{"compound": "tetragonal HfBa2O4", "space_group": "I4/mmm", "system": "ε_biax = +1% in the (110) plane", "method": "GLLB-SC", "calculated bandgap energy [eV]": 6.4}
{"compound": "Mg2Ni10As3P", "space_group": "C2", "system": "+3% biaxial strain in the (010) plane, other dimensions held", "method": "HSE", "calculated bandgap energy [eV]": 0.0}
{"compound": "InNbP2O8", "space_group": "C2/m", "system": "at 6 GPa", "method": "r²SCAN", "calculated bandgap energy [eV]": 0.7}
{"compound": "orthorhombic AlCa3NSb2", "space_group": "Immm", "method": "HSE", "calculated bandgap energy [eV]": 0.0}
{"compound": "monoclinic C6H6Se4", "space_group": "P21", "method": "HSE06+D3", "calculated bandgap energy [eV]": 1.7}
{"compound": "tetragonal Be4CsAs3", "space_group": "P4/mmm", "system": "uniaxial strain ∥ [001]: +3%", "method": "DFT-LDA", "calculated bandgap energy [eV]": 0.4}
{"compound": "orthorhombic ZnTa2", "space_group": "Fmmm", "method": "GGA-PBEsol", "calculated bandgap energy [eV]": 0.0}
{"compound": "rhombohedral B2AsBi", "space_group": "R3m", "system": "uniaxial strain ∥ [11-20]: -2%", "method": "GGA-PBEsol", "calculated bandgap energy [eV]": 0.0}
{"compound": "trigonal Pb2Ti3Hf", "space_group": "P-3m1", "system": "lattice parameters set to HfTi3Sn2 values", "method": "rev-vdW-DF2", "calculated bandgap energy [eV]": 0.0}
{"compound": "rhombohedral lead zirconate", "space_group": "R3c", "method": "HSE", "calculated bandgap energy [eV]": 4.1}
{"compound": "tetragonal Pt4Rh5", "space_group": "I4/mmm", "system": "uniaxial strain ∥ [110]: +1.5%", "method": "GGA-PBEsol", "calculated bandgap energy [eV]": 0.0}
{"compound": "triclinic ZnBeSe2", "space_group": "P1", "method": "evGW@r2SCAN", "calculated bandgap energy [eV]": 4.0}
{"compound": "rhombohedral Mg2SrP2O8", "space_group": "R3m", "method": "GGA-PBEsol", "calculated bandgap energy [eV]": 3.8}
{"compound": "M-type LuTaO4", "space_group": "C2/c", "system": "-0.5% biaxial strain in the (001) plane", "method": "GGA-PBEsol", "calculated bandgap energy [eV]": 3.9}
{"compound": "AlB2-type PuB2", "space_group": "P6/mmm", "system": "+3% uniaxial strain along [0001], other dimensions held", "method": "GGA-PBEsol", "remark": "not the ground state", "calculated bandgap energy [eV]": 0.0}
{"compound": "tetragonal ZnSc2Sb4", "space_group": "P-4m2", "method": "SCAN", "calculated bandgap energy [eV]": 0.0}
{"compound": "monoclinic CrLiS2", "space_group": "C2/m", "method": "LAK", "calculated bandgap energy [eV]": 1.8}
{"compound": "trigonal Ti4HfS10", "space_group": "P-3m1", "system": "ε_biax = +3% in the (0001) plane", "method": "r2SCAN+D3(BJ)", "calculated bandgap energy [eV]": 0.3}
{"compound": "monoclinic PtCs4O4", "space_group": "C2/m", "system": "ε_biax = -3% in the (001) plane", "method": "BLYP", "calculated bandgap energy [eV]": 0.0}
{"compound": "trigonal lead metavanadate (PbV2O6)", "space_group": "P-31m", "method": "B3LYP", "calculated bandgap energy [eV]": 1.6, "expt.": "PbV2O6 (Pnma): band gap = 2.6 eV"}
{"compound": "monoclinic W3ReS4Te4", "space_group": "Pm", "method": "SOGGA", "calculated bandgap energy [eV]": 0.0}
{"compound": "tetragonal FeCs3O4", "space_group": "I4/mmm", "method": "HSE03", "calculated bandgap energy [eV]": 0.9}
{"compound": "tetragonal RuIr5Ta2Ge4", "space_group": "I4/mmm", "system": "+2.4% (001) biaxial strain, out-of-plane dimension fixed", "method": "r²SCAN", "calculated bandgap energy [eV]": 0.0}
{"compound": "monoclinic TaLaBa2O6", "space_group": "C2/m", "system": "uniaxial strain ∥ [100]: -1%", "method": "mBJ", "calculated bandgap energy [eV]": 4.8}